{"compound": "BrClH₂O₂PbSr", "space_group": "#8", "system": "+1% uniaxial strain along [100]", "method": "DFT-r2SCAN", "a-axis lattice constant [angstrom]": 11.56, "b-axis length [angstrom]": 4.015, "lattice parameter c [angstrom]": 7.309, "crystal density [g/cc]": 4.891, "mean nearest-neighbor separation [angstrom]": 1.779, "d_min(Sr–first shell) [angstrom]": 2.486}
{"compound": "Ba-Pt-In-Sn compound BaPtInSn₂", "space_group": "#44", "method": "SG4", "wavenumber of the lowest-lying optical phonon at the Brillouin zone centre (negative if imaginary) [cm⁻¹]": 50.43}
{"compound": "C54 titanium disilicide", "space_group": "#70", "system": "-2.4% biaxial strain in the (001) plane", "method": "DFT-HSE06", "average volume per atom [Å³/atom]": 13.3, "experiment": "unstrained TiSi2 (Fddd): volume 14.14 Å³/atom (diffraction)"}
{"compound": "strontium zirconium lead oxide Sr₄ZrPb₃O₁₂", "space_group": "#2", "system": "-0.8% biaxial strain in the (010) plane", "method": "r2SCAN+SOC", "strain-induced change in total energy [meV/atom]": 1.343, "average in-plane stress (tensile positive) [GPa]": -1.875}
{"compound": "calcium gallium silicide CaGaSi", "space_group": "#47", "system": "on the lattice of SrGaSi", "method": "DFT-HSE06", "calculated VBM–CBM gap [eV]": 0.00, "experiment": "unstrained CaGaSi (phase not stated): band gap 0 eV (a metal, no gap)"}
{"compound": "Li₅PS", "space_group": "#123", "method": "DFT-HSE06", "calculated minimum vertical band gap [eV]": 2.879}
{"compound": "Ti-Co-Al compound Ti₂CoAl", "space_group": "#216", "method": "WC", "net magnetic moment μ [Bohr magnetons per atom]": 0.50}
{"compound": "magnesium zinc oxide MgZnO₂", "space_group": "#187", "system": "+1.6% uniaxial strain along [1-100]", "method": "DFT-HSE06", "calculated minimum vertical band gap [eV]": 3.742, "experiment": "MgZnO2 (alloy, P63mc): band gap 4.5 eV (film)"}